DFT results

wurtzite magnesium selenide, Se-site Ge (Ge_Se), 1 in 24 by r2SCAN meta-GGA -> total spin moment per cell 2 μB, largest on-site spin moment 0.708 μB
tetragonal W2Ir9Pd (space group P4/mmm, #123), neutral Pd vacancy (V_Pd), 48-atom cell by HISS -> N(E) within ~0.4 eV of E_F 0.404 states/eV per atom
Mn4Fe2GeSi (space group P-4m2), neutral Si-on-Mn antisite (site 3 of 3), 32-atom cell, from the pure elements by r2SCAN+rVV10 -> defect formation enthalpy ΔH_f 0.07 eV
monoclinic Rb2Ag2ZrSe2Te2 (space group C2, #5), neutral Se on the Ag site (Se_Ag) (site 2 of 2), 36-atom cell, from the pure elements by rVV10 (remark: doubtful: it includes the strain energy of another functional's geometry) -> defect formation enthalpy ΔH_f 1.17 eV
orthorhombic Sc2Pd2Ga (space group Immm, #71), neutral Pd vacancy (V_Pd), 30-atom cell, from the pure elements by PET-OMAD-S (machine-learned potential) -> defect formation enthalpy ΔH_f 2.15 eV
rhombohedral Ba2LaNbO6 (space group R-3, #148), neutral Ba vacancy (V_Ba), 30-atom cell by DFT (PBEsol) -> calculated largest spacing between adjacent energy levels near the Fermi level 3.011 eV, calculated E_LUMO − E_HOMO 3.011 eV
tetragonal Pd3Te (110) (space group I-4, #82), 14.4 Å film by r2SCAN meta-GGA -> N(E) within ~0.2 eV of E_F 0.404 states/eV per atom
trigonal Mg5CdSSe5 (space group P31m, #157) by SevenNet-0 (machine-learned potential) -> formation energy from the elements -1.17 eV/atom
hexagonal Ti4GaSn (11-20) (space group P-6m2, #187), 9.2 Å film by DFT (PBEsol) -> work function 4.42 eV
hexagonal Ni2Sn (11-20) (space group P6_3/mmc, #194), 8.5 Å film by DFT (PBEsol) -> N(E) within ~0.2 eV of E_F 0.740 states/eV per atom
monoclinic Sc5Co (space group C2/m, #12) by DFT (PBEsol) -> Debye temperature from elastic constants 370.4 K
tetragonal CaCu2SiS4 (space group I-42m, #121), neutral Si vacancy (V_Si), 32-atom cell, from the pure elements by HSE06 hybrid DFT (remark: doubtful: it includes the strain energy of another functional's geometry) -> defect formation enthalpy ΔH_f 5.80 eV
triclinic In4Ga3P3Sb4 (space group P1, #1), In-site Al (Al_In) (site 2 of 4), 1 in 8 by DFT (PBEsol) -> substitutional energy -0.24 eV
rock-salt yttrium monoselenide (space group Fm-3m, #225), neutral interstitial Y (Y_i), 32-atom cell, Se-rich by PET-MAD-S 1.6 (machine-learned potential) -> defect formation enthalpy ΔH_f 9.92 eV
cubic RhNiAuIn (space group F-43m, #216), Au-site Cd (Cd_Au), 1 in 8 by r2SCAN+rVV10 -> N(E) within ~0.4 eV of E_F 0.518 states/eV per atom
Sr2OPo (space group P4/nmm), (001) surface, 9.5 Å film by r2SCAN meta-GGA -> electron affinity 1.87 eV
hexagonal YbHg2 (space group P6/mmm, #191) by r2SCAN meta-GGA (remark: doubtful) -> unit-cell edge length c 3.501 Å
tetragonal FeCoPt (space group I4mm, #107) by HSE12s -> N(E) within ~0.2 eV of E_F 0.289 states/eV per atom, spin polarization around the Fermi energy -32.26 %, largest on-site spin moment 3.566 μB
monoclinic Sb2AsS2 (space group C2/m, #12), Sb-site Zn (Zn_Sb) (3-fold site), 1 in 12 by HSE06 hybrid DFT (remark: doubtful: it includes the strain energy of another functional's geometry) -> substitutional energy 0.67 eV
tetragonal Sc2FeS4 (space group I4_1/amd, #141) by PBEsol+DMFT -> maximum dynamically screened moment of a d shell in the paramagnetic state 3.366 μB, instantaneous d-shell moment (maximum over sites) 3.439 μB
rhombohedral Mg3Zn4O7 (space group R3, #146), neutral Mg vacancy (V_Mg), 28-atom cell, from the pure elements by MACE-MPA-0 (machine-learned potential) -> defect formation enthalpy ΔH_f 6.99 eV
Pt (platinum), (111) film, about 9 Å thick, with Ni for the outermost Pt by r2SCAN meta-GGA -> work function 5.10 eV
cubic MgTaRuIr (space group F-43m, #216), neutral Ir on the Ru site (Ir_Ru), 32-atom cell, from the pure elements by HSE06 hybrid DFT (remark: doubtful: it includes the strain energy of another functional's geometry) -> defect formation enthalpy ΔH_f 0.33 eV
monoclinic Al2B5N7 (space group Cm, #8), neutral B vacancy (V_B) (site 1 of 3), 42-atom cell by GW (G₀W₀@r2SCAN) -> calculated E_LUMO − E_HOMO 1.423 eV
Al4P2AsSb (space group P3m1), (11-20) surface, 8.0 Å film by BEEF-vdW (remark: doubtful: it includes the strain energy of another functional's geometry) -> surface energy σ 0.62 J/m^2
Rb2Cu2TiS4 (space group P42/mcm), Zn substituting for Cu, 1 in 8 by DFT-LDA (remark: doubtful: the moment doesn't fit the electron count, so bands are partly filled on this k-mesh) -> total spin moment per cell 0.841 μB, largest on-site spin moment 0.273 μB
monoclinic Ba4Sr3Ca2 (010) (space group C2/m, #12), 10.0 Å film by PET-OMAD-S (machine-learned potential) -> surface energy σ 0.26 J/m^2
ZnO2 (space group Pa-3), (110) surface, 3.4 Å film by r2SCAN meta-GGA -> surface energy σ 1.30 J/m^2
chalcopyrite copper aluminum disulfide (space group I-42d, #122) by r2SCAN0 -> calculated largest spacing between adjacent energy levels near the Fermi level 4.116 eV, calculated E_LUMO − E_HOMO 4.116 eV [measured: band gap 3.5 eV (optical absorption and thermoreflectance)]
monoclinic PbSnS2 (010) (space group C2/m, #12), 16.4 Å film by r2SCAN+SOC (remark: doubtful: the cells may differ in a second way, such as a distortion that only some of them made, so their differences needn't come from the stated change) -> calculated band gap 0.70 eV [measured: bulk PbSnS2 (Pnma): optical gap 1.05 eV]
Al3B3P4As2 (space group P3m1), neutral As vacancy (4-fold site), 48-atom cell, from the pure elements by DFT (PBEsol) -> defect formation enthalpy ΔH_f 1.32 eV
monoclinic Hf5S6Se4 (space group C2/m, #12), Se-site Sb (Sb_Se) (site 1 of 2), 1 in 12 by DFT (PBEsol) -> calculated E_LUMO − E_HOMO 0.000 eV